First-principles data

[r²SCAN] Y2ScAlN4 (Pmmm, #47): cell volume per atom = 13 Å³/atom
[GFN1-xTB (tight binding)] wurtzite InN: cell volume per atom = 17 Å³/atom [measured: volume = 15.39 Å³/atom (diffraction)]
[LDA] orthorhombic SiSe2 (remark: doubtful: it relaxed to a cell whose proportions differ from the given one's by over 8%): cell volume per atom = 26 Å³/atom [measured: volume = 28.25 Å³/atom (diffraction)]
[r2SCAN+D3(BJ)] C24H22N2O4 (P-1, #2), at 1.5 GPa: cell volume per atom = 8 Å³/atom [measured: C24H22N2O4 (P-1) at ambient pressure: volume = 9.49 Å³/atom (293 K, diffraction)]
[rMS-RPBEl] cubic perovskite BaNbO3 (Pm-3m): cell volume per atom = 14 Å³/atom [measured: volume = 13.18 Å³/atom (diffraction)]
[HSE] Mg5Sc3 (I4/mmm, #139): cell volume per atom = 23 Å³/atom
[rev-vdW-DF2] PbSe (Cmcm, #63): cell volume per atom = 29 Å³/atom [measured: PbSe (Fm-3m): volume = 28.45 Å³/atom (120 K, diffraction)]
[SevenNet-0 (machine-learned potential)] MnGa4 (Im-3m, #229), -1% biaxial strain in the (110) plane (remark: not the ground state): cell volume per atom = 17 Å³/atom
[GGA-PBEsol] Ti2MoRh (Pm-3m, #221): cell volume per atom = 15 Å³/atom
[PBEsol+D3] CO2-III (Cmce, #64), +2.25% biaxial strain in the (010) plane: cell volume per atom = 13 Å³/atom [measured: unstrained CO2 (Pa-3): volume = 14.82 Å³/atom (150 K, diffraction)]
[WC] ScGa2YN4 (Pmm2): cell volume per atom = 14 Å³/atom
[PET-OMat-S (machine-learned potential)] PbTiO3 (R3c): cell volume per atom = 13 Å³/atom [measured: PbTiO3 (P4mm): volume = 12.66 Å³/atom (90 K, diffraction)]